{"compound": "Ga4NAs3", "space_group": "P-43m", "method": "GGA-PBEsol", "polycrystalline Poisson's ratio ν (Hill average)": 0.281, "hardness (Vickers, empirical estimate) [GPa]": 6.502, "polycrystalline P-wave velocity [km s⁻¹]": 5.051, "polycrystalline transverse sound velocity [km s⁻¹]": 2.786, "ΘD (elastic) [K]": 344.2}
{"compound": "rock-salt lanthanum monosulfide", "measured": "volume 25.08 Å³/atom (diffraction)", "method": "GGA-PBE", "average volume per atom [A^3/atom]": 25.7}
{"compound": "NaZnN", "space_group": "F-43m, no. 216", "method": "GGA-PBEsol", "average volume per atom [A^3/atom]": 12.2}
{"compound": "AlB2-type yttrium diboride", "space_group": "P6/mmm, no. 191", "system": "uniaxial strain ε = +2% along [11-20]", "method": "MACE-MPA-0 (machine-learned potential)", "frequency of the lowest Γ-point optical mode (negative values denote imaginary frequencies) [1/cm]": 319.6}
{"compound": "WMoGe", "space_group": "P3m1, no. 156", "method": "PW91", "average band velocity magnitude at EF [10⁵ m/s]": 3.030}
{"compound": "sinoite (disilicon dinitride oxide)", "system": "at 8 GPa", "measured": "Si2N2O (Cmc21) at ambient pressure: volume 11.70 Å³/atom (diffraction)", "method": "DFT-LDA", "average volume per atom [A^3/atom]": 10.9}
{"compound": "rubidium azide (RbN3)", "space_group": "P4/mmm, no. 123", "system": "at 12 GPa", "method": "SCAN", "remark": "doubtful", "harmonic mean of the directional hole effective masses [mₑ]": 1.491}
{"compound": "Mg3ZnO4", "space_group": "P4/mmm, no. 123", "method": "GGA-PBEsol", "bulk elastic modulus [GPa]": 165}